[DFT (PBEsol)] Pt3Ni3Zn2 (Pmmm): volume = 12.8 Å³ per atom
[DFT (PBEsol)] HfCrNi6 (Pmm2): volume = 11.6 Å³ per atom
[HSE06 hybrid DFT] ordered Zr0.5Ti1.5B (P-1), +1.5% biaxial strain in the (100) plane: volume = 14.2 Å³ per atom
[PET-MAD-S 1.6+D3(BJ) (machine-learned potential)] ordered Ga0.5Al0.5Te0.125Se0.875 (P3m1), +1.5% biaxial strain in the (0001) plane: volume = 25.8 Å³ per atom
[MACE-MPA-0 (machine-learned potential)] Sn5Ge2C3 (R3m): volume = 21.2 Å³ per atom
[HSE06 hybrid DFT] Cu3VSe2Te2 (R3m): volume = 24.6 Å³ per atom
[BEEF-vdW] WTe3 (Cmcm): volume = 27.2 Å³ per atom
[MACE-MPA-0 (machine-learned potential)] HfVCr2N2 (Amm2): volume = 11.3 Å³ per atom
[PET-OMat-S (machine-learned potential)] Ba2MnCrO6 (Fm-3m), at 10 GPa: volume = 11.8 Å³ per atom
[DFT (PBEsol)] NbRu2Al6 (Fmmm): volume = 14.6 Å³ per atom
[HSEsol] Ta2W3 (I4/mmm): volume = 16.3 Å³ per atom
[rev-vdW-DF2] ZnSnS3 (R-3): volume = 21.5 Å³ per atom
[DFT (PBEsol)] Sc3Pt2Ag (P4/mmm): volume = 18.0 Å³ per atom
[HSE06 hybrid DFT] CaSbO3 (C2/m): volume = 13.5 Å³ per atom
[r2SCAN meta-GGA] BaCaAsBr (R-3m): volume = 35.0 Å³ per atom
[DFT (PBEsol)] MgIn2 (I4/mmm): volume = 23.5 Å³ per atom
[PET-OMat-S (machine-learned potential)] FeNbF6 (Fm-3m): volume = 17.1 Å³ per atom [experiment: FeNbF6 (R-3): volume = 14.85 Å³/atom (diffraction)]
[r²SCAN+D4] C12H16Cl2AuN4O2 (P-1): volume = 10.1 Å³ per atom
[MS-PBEl] Zr5Zn (P4/mmm): volume = 21.8 Å³ per atom
[PET-OMat-S (machine-learned potential)] ecandrewsite (ZnTiO3): volume = 10.7 Å³ per atom
[PET-MAD-S 1.6 (machine-learned potential)] Rb2AuBr7 (I4/mmm): volume = 36.6 Å³ per atom
[DFT (PBEsol)] Hg2C (Fm-3m): volume = 17.4 Å³ per atom
[r2SCAN meta-GGA] TiIrRhIn (I-4m2): volume = 15.6 Å³ per atom
[MACE-MPA-0 (machine-learned potential)] La2PdZnO6 (R-3): volume = 12.8 Å³ per atom
[DFT-LDA] L12 Fe3Ga, spins parallel: volume = 11.2 Å³ per atom [experiment: Fe3Ga (Pm-3m): volume = 12.45 Å³/atom (diffraction)]
[r²SCAN+rVV10] ordered Zr0.25Ti0.75S0.25Se1.75 (Cm): volume = 22.7 Å³ per atom
[DFT (PBEsol)] CoPd7 (Fm-3m): volume = 14.2 Å³ per atom
[rMS-RPBEl] IrMn (P4/mmm): volume = 13.1 Å³ per atom [experiment: volume = 13.53 Å³/atom (diffraction)]
[DFT (PBEsol)] NbCu7 (Fm-3m): volume = 12.4 Å³ per atom
[DFT (PBEsol)] BaVS3 (Pm-3m), at 4 GPa: volume = 19.6 Å³ per atom [experiment: BaVS3 (P63/mmc) at ambient pressure: volume = 22.06 Å³/atom (diffraction)]
[rVV10] CH4 (I-43m), at 1.5 GPa (remark: doubtful: two programs disagree under rVV10): volume = 7.5 Å³ per atom
[PET-MAD-S 1.6 (machine-learned potential)] Pb2SnZnSe4 (P4/mmm): volume = 26.9 Å³ per atom